BaPdZnIn (#160); HSE06 (remark: without LO-TO splitting); ω_max(Γ): 171 1/cm
ordered Hf0.5Ti0.5N (#59); PBEsol (remark: without LO-TO splitting); ω_max(Γ): 578 1/cm
wurtzite boron phosphide, +2.25% biaxial strain in the (11-20) plane; r2SCAN (remark: without LO-TO splitting); ω_max(Γ): 799 1/cm [measured: unstrained BP (zinc blende, F-43m): highest zone-centre phonon 794 cm⁻¹ (300 K, Raman scattering)]
K4Br2IClF4 (#38); r2SCAN (remark: without LO-TO splitting); ω_max(Γ): 358 1/cm
Y6In2GaP3 (#12); PBEsol (remark: without LO-TO splitting); ω_max(Γ): 315 1/cm
Pt6CdAg3 (Pm), +2.25% biaxial strain in the (010) plane, other dimensions held; r2SCAN (remark: without LO-TO splitting); ω_max(Γ): 185 1/cm
YRu (#194); LDA (remark: without LO-TO splitting); ω_max(Γ): 330 1/cm
L10 iron platinum (#123); HSE06 (remark: without LO-TO splitting); ω_max(Γ): 239 1/cm